We ran r²SCAN+rVV10 on YPt2Sn intermetallic (P6_3/mmc) and found that its magnetic moment per atom is 0.00 μB/atom.
When GdHg5 intermetallic (P6_322) is calculated with DFT (r2SCAN), the calculated density is 13.05 g cm⁻³, the energy relative to competing phases is 62 meV/atom, the cohesion energy is 1.27 eV per atom and the density of states at the Fermi energy is 0.39 per eV per atom.
We ran r²SCAN+U on the lithium rhenium oxide LiReO4 (P6_3mc) and found that its calculated Eg (direct) is 4.91 eV.
We ran DFT (r2SCAN) on RuTeSe (P2/m) and found that its atomic volume is 21.0 Å^3/atom.
We ran DFT (r2SCAN) on the copper manganese iron sulfide Cu3MnFeS4 (I-42m) and found that its E_form is -0.53 eV per atom.
When MnSO4 (Cmcm) is measured, the volume is 12.09 Å³/atom (diffraction). We ran DFT (PBE) on MnSO4 (I4_1/amd) and found that its atomic volume is 11.7 Å^3/atom.
As measured, WB2 (P6/mmm) has a volume of 8.03 Å³/atom (diffraction). We ran DFT (PBE) on ReB2-type WB2 (P6_3/mmc) and found that its atomic volume is 9.6 Å^3/atom.
We ran DFT (r2SCAN) on KInAt4 (Pnna) and found that its calculated density is 5.60 g cm⁻³ and its energy relative to competing phases is -33 meV/atom.